## CsYbCl3 (Pm-3m)
r2SCAN+rVV10 results
E_f: -2.62 eV/atom

## Y2CuB4O10 (P21/c)
DFT (r2SCAN) results
E_f: -2.84 eV/atom

## 6H-ZnSe (P63mc)
DFT (r2SCAN) results
E_f: -0.85 eV/atom
lab value: ZnSe (F-43m): formation enthalpy -163.2 kJ/mol (298 K)

## KSmTe2 (R-3m)
r2SCAN+rVV10 results
E_f: -1.67 eV/atom

## rhombohedral neodymium oxyfluoride
DFT (r2SCAN) results
E_f: -4.09 eV/atom
lab value: formation enthalpy -1202 kJ/mol (powder, 298 K, oxide melt drop solution calorimetry)

## lithium zinc thiophosphate (I-4)
DFT (r2SCAN) results
E_f: -0.79 eV/atom

## mercury(II) molybdate (C2/c)
DFT (r2SCAN) results
E_f: -1.58 eV/atom

## SrRuIrO6 (P312)
DFT (r2SCAN) results
E_f: -1.53 eV/atom

## AgRuTeO6 (P-31c)
DFT (r2SCAN) results
E_f: -0.90 eV/atom

## γ-germanium selenide (P63mc)
r2SCAN+rVV10 results
E_f: -0.24 eV/atom
lab value: GeSe (Pnma): formation enthalpy -50.3 kJ/mol (298.15 K, fluorine combustion calorimetry)

## α-cesium bifluoride (I4/mcm)
DFT (r2SCAN) results
E_f: -2.41 eV/atom
lab value: formation enthalpy -923.9 kJ/mol, or -2.394 eV/atom (298.15 K, evaluated thermochemical table)

## ZrTe3 (P21/m)
r2SCAN+rVV10 results
E_f: -0.83 eV/atom